We ran r2SCANh on RbRa<sub>2</sub>Ta<sub>3</sub>O<sub>10</sub> in Amm2, orthorhombic and found that its calculated least direct gap is 3.67 eV, its calculated band gap with spin-orbit coupling is 3.21 eV and its density is 8.66 g/cm³.
When Ba<sub>2</sub>TiVO<sub>6</sub> in I4mm, tetragonal is calculated with r2SCAN+U, the calculated least direct gap is 0.98 eV.
When MnTi2Br6 in C2/m is calculated with r2SCAN+U+rVV10, the calculated least direct gap is 2.18 eV.
Experimentally, CaAl2S4 (Fddd) has an optical gap of 4.83 eV (at 13 K, by optical absorption, on a single crystal). We ran HSE on CaAl<sub>2</sub>S<sub>4</sub> in I-4, tetragonal and found that its calculated least direct gap is 5.11 eV.
We ran HSE on Si3As2P in Amm2 and found that its calculated least direct gap is 2.08 eV.
We ran HSE on Cs<sub>2</sub>SeF<sub>6</sub> in Fm-3m, cubic and found that its calculated least direct gap is 5.81 eV.
We ran HSE on CuF3 in R-3c and found that its calculated least direct gap is 3.81 eV and its density is 4.38 g/cm³.
When perovskite MnVO<sub>3</sub> is calculated with r²SCAN, the calculated least direct gap is 1.07 eV.
When strontium copper tellurate in I4/m is calculated with r2SCAN+rVV10, the calculated least direct gap is 1.27 eV.
When Bi2SnTe4 (R-3m) is measured, the density is 7.49 g/cm³ (trigonal, calculated from lattice parameters). When Bi<sub>2</sub>SnTe<sub>4</sub> in R-3m, rhombohedral is calculated with HSEsol, the calculated least direct gap is 0.64 eV, the density is 7.59 g/cm³ and the energy above competing phases is 0 meV/atom.
When Cs2HgZnF6 in Fm-3m is calculated with HSEsol, the calculated least direct gap is 3.73 eV, the calculated band gap with spin-orbit coupling is 3.67 eV, the density is 6.54 g/cm³ and the energy above competing phases is 0 meV/atom.
We ran HSE on KGaCr<sub>2</sub>O<sub>8</sub> in C2/m, monoclinic and found that its calculated least direct gap is 3.88 eV.
We ran r2SCAN+U+rVV10 on Rb2MnBr4 in I4/mmm and found that its calculated least direct gap is 4.22 eV.
When Sc2BrCl2 in C2/m is calculated with HSE, the calculated least direct gap is 1.10 eV.
When Pb2ZnWO6 in R3 is calculated with r2SCANh, the calculated least direct gap is 3.96 eV, the density is 9.73 g/cm³ and the energy above competing phases is 44 meV/atom.
When Rb<sub>3</sub>VNF<sub>5</sub> in I4/m, tetragonal is calculated with r2SCAN+U, the calculated least direct gap is 1.57 eV.
When Na<sub>3</sub>VO<sub>4</sub> in I-42m, tetragonal is calculated with HSE, the calculated least direct gap is 5.79 eV.
When BaTiSe3 (P31c) is measured, the band gap is 0.2 eV (lowest absorption edge in polarised infrared transmission). We ran HSE on BaTiSe3 in P63mc and found that its calculated least direct gap is 0.09 eV.
When monoclinic CaC<sub>2</sub>-II is calculated with HSE, the calculated least direct gap is 4.03 eV.
We ran HSE on CsAuC<sub>2</sub> in P4<sub>2</sub>/mmc, tetragonal and found that its calculated least direct gap is 2.95 eV, its density is 4.76 g/cm³ and its energy above competing phases is 309 meV/atom.
We ran r2SCANh on RbLi3TiS4 in #215 and found that its calculated least direct gap is 4.09 eV, its density is 1.96 g/cm³ and its energy above competing phases is 30 meV/atom.
We ran HSE on CsPb<sub>2</sub>InO<sub>6</sub> in Immm, orthorhombic and found that its calculated least direct gap is 2.51 eV.
When SrHgO<sub>2</sub> in R-3m, rhombohedral is calculated with r2SCANh, the calculated least direct gap is 4.04 eV, the density is 6.61 g/cm³ and the energy above competing phases is -163 meV/atom.
When KNa2Bi in Fm-3m is calculated with r2SCAN+rVV10, the calculated least direct gap is 0.60 eV.
When KSn<sub>2</sub>Br<sub>5</sub> in I4/mcm, tetragonal is calculated with HSE, the calculated least direct gap is 3.15 eV.
Experimentally, LiMgN (alloy, Fm-3m) has a band gap of 3.3 eV. Experimentally, LiMgN (antifluorite type) has a density of 2.41 g/cm³. When LiMgN in Pnma is calculated with r2SCANh, the calculated least direct gap is 3.60 eV, the density is 2.45 g/cm³ and the energy above competing phases is -70 meV/atom.
When BeSO4 in I-4 is calculated with r2SCAN+rVV10, the calculated least direct gap is 8.14 eV.
When KAg3Te2 in P321 is calculated with HSE, the calculated least direct gap is 1.87 eV.
When Cs<sub>2</sub>AuSbCl<sub>6</sub> in Fm-3m, cubic is calculated with HSE, the calculated least direct gap is 2.28 eV.
In the lab, Ni2O3 (phase not stated) shows a density of 4.83 g/cm³. We ran r2SCANh on Ni2O3 in R-3 and found that its calculated least direct gap is 2.01 eV and its density is 6.15 g/cm³.
We ran r2SCAN+U on BeMnSiO<sub>4</sub> in P2<sub>1</sub>, monoclinic and found that its calculated least direct gap is 4.11 eV.
When RaHfBr6 in R-3 is calculated with HSE, the calculated least direct gap is 4.52 eV.